Calculated properties

In3Al2GaP3As3 (space group Cm) by PET-OMAD-S (machine-learned potential) -> lowest q = 0 optical phonon frequency ν_opt (minus sign if imaginary) 53.24 cm^-1
ScInO3 (space group R-3) by DFT (PBEsol) (remark: doubtful: it includes the strain energy of another functional's geometry) -> formation energy per atom -2.63 eV atom⁻¹
β-La, (311) surface, 10.8-Å-thick slab by DFT (PBEsol) -> DOS within ~0.2 eV of EF 1.699 states/eV per atom
SnGeSi6O16 (space group C2/m) by DFT-LDA -> hole effective mass (harmonic mean over directions) 1.297 m₀
rock salt NaCl, Br substituting for Cl, site fraction 1/27 by DFT (PBEsol) -> cell length a 5.623 Å, mean dopant–neighbour distance over the 6 closest atoms 2.882 Å, per-atom volume change ΔV/V0 0.710 %
elpasolite-type Cs2AgInF6, (110) surface, 6.4-Å-thick slab by DFT (PBEsol) -> mean nearest-neighbour distance 2.278 Å, distance between the top and bottom atomic planes of the slab 5.628 Å, minimum distance between any two atoms 2.017 Å
fcc Co by PET-OMat-S (machine-learned potential) -> volume 10.9 Å³ per atom; vs experiment: volume = 11.13 Å³/atom (diffraction)
Na2CdCl4 (space group Pbam), (010) surface, 11.8-Å-thick slab by DFT (PBEsol) -> electron affinity χ 3.19 eV